compound & symmetry & system & functional & remark & result & experiment \\
\hline
InAlP2 & P-4m2 & -1.5% biaxial strain in the (001) plane, other dimensions held & DFT (PBEsol) & - & lowest optical phonon at the zone centre (negative if imaginary) 89.44 cm⁻¹; mean electronic relative permittivity 9.402 & - \\
wurtzite ZnS & - & - & r2SCAN meta-GGA & - & lattice constant a 3.805 Å; lattice constant c 6.244 Å; density 4.135 g/cm³; mean distance to the nearest neighbour 2.333 Å & a = 3.823 Å (298 K, powder X-ray diffraction), density 4.09 g/cm³ (wurtzite 2H, X-ray density) \\
Th3B2C3 & P2/m & - & r2SCAN meta-GGA & - & shortest distance from Th to its first shell of neighbours 2.513 Å; longest distance from Th to its first shell of neighbours 3.066 Å & - \\
ordered Sn$_{1.5}$Ge$_{2.5}$C & Imm2, no. 44 & -1.5% (001) biaxial strain & DFT (PBE) & - & lattice constant a 3.846 Å; lattice constant b 3.855 Å; lattice constant c 29.05 Å; density 5.730 g/cm³; mean distance to the nearest neighbour 2.333 Å; shortest distance from Ge to its first shell of neighbours 2.170 Å & - \\
PbSi$_4$CGe$_4$ & Cm, no. 8 & - & PET-MAD-S 1.6 (machine-learned potential) & - & lowest optical phonon at the zone centre (negative if imaginary) 52.96 cm⁻¹ & - \\
HfSi$_3$C$_4$ & P3m1, no. 156 & - & DFT (PBEsol) & - & mean electron mass 0.42 m_e & - \\
PbO & - & ultrathin sheet & RPBE & - & ionization energy 4.31 eV & - \\
CsKY2Cd2N4 & I-42m & -1.6% biaxial strain in the (001) plane & DFT (PBEsol) & - & strain normal to the (001) plane 0.627 % & - \\
Fe$_4$Pt$_5$Ni$_7$ & P$\bar{4}$m2, no. 115 & - & MACE-MPA-0 (machine-learned potential) & - & volume 12.9 Å³/atom & - \\
AlB$_7$N$_8$ & Pmm2, no. 25 & at a pressure of 2 GPa & HSE06@PBE & - & calculated band gap 3.40 eV & - \\
ordered CdSe$_{0.75}$Te$_{0.25}$ & P3m1, no. 156 & +2.4% (0001) biaxial strain & DFT (PBE) & - & lattice constant a 4.568 Å; lattice constant c 14.29 Å; density 5.237 g/cm³; mean distance to the nearest neighbour 2.719 Å; shortest distance from Se to its first shell of neighbours 2.692 Å; longest distance from Se to its first shell of neighbours 2.747 Å & - \\
ordered In$_{0.5}$Ga$_{0.5}$P$_{0.5}$As$_{0.5}$ & R3m, no. 160 & -1.5% (0001) biaxial strain & PBE0@PBE & - & calculated smallest direct gap 1.555 eV & - \\
Bi$_2$FeInO$_6$ & R3, no. 146 & - & LDA+U & doubtful & hole mass (harmonic mean over directions) 2.922 m_e & - \\
PdN$_6$H$_{12}$O$_4$ & C2/m, no. 12 & - & revTPSS & doubtful: it includes the strain energy of another functional's geometry & energy of formation -0.19 eV/atom & - \\
ScInAlN$_3$ & P3m1, no. 156 & at the lattice parameters of ScInGaN$_3$ & PBE0 & - & calculated smallest direct gap 4.179 eV & - \\
RuCoNiGe$_6$ & P3m1, no. 156 & - & DFT (PBEsol) & - & volume 15.5 Å³/atom & - \\
Fe8CuNi3 & P-3m1 & - & AM05 & - & density of states within about 0.4 eV of the Fermi level 1.124 states/eV per atom; spin polarisation near the Fermi level -31.43 %; largest spin moment on one atom 2.464 μB & - \\
Sr$_4$WFe$_3$O$_{12}$ & P4/mmm, no. 123 & - & MS2 & doubtful: it includes the strain energy of another functional's geometry & energy of formation -2.38 eV/atom & - \\
PbCrGeO$_5$ & C2/c, no. 15 & - & PBE+U & - & volume 13.0 Å³/atom & - \\
ordered RuGe$_{0.75}$Si$_{0.25}$ & R3, no. 146 & -2% (11$\bar{2}$0) biaxial strain & DFT (PBE) & - & volume 13.9 Å³/atom & - \\
MgMn$_6$Sn$_6$ & P6/mmm, no. 191 & - & DFT (PBEsol) & - & net moment 1.02 μB/atom & - \\
rock-salt TiN & Fm$\bar{3}$m, no. 225 & - & DFT (PBE) & - & density of states within about 0.2 eV of the Fermi level 0.406 states/eV per atom; mean Fermi velocity 7.270 10⁵ m/s & - \\
SnPtSSe$_3$ & - & ultrathin sheet & HSE06@PBE & - & calculated band gap 1.53 eV & - \\
ordered Ge$_{1.5}$Si$_{1.5}$N$_4$ & P$\bar{6}$, no. 174 & +1.5% (0001) biaxial strain & DFT (PBE) & doubtful & hole mass (harmonic mean over directions) 2.587 m_e & - \\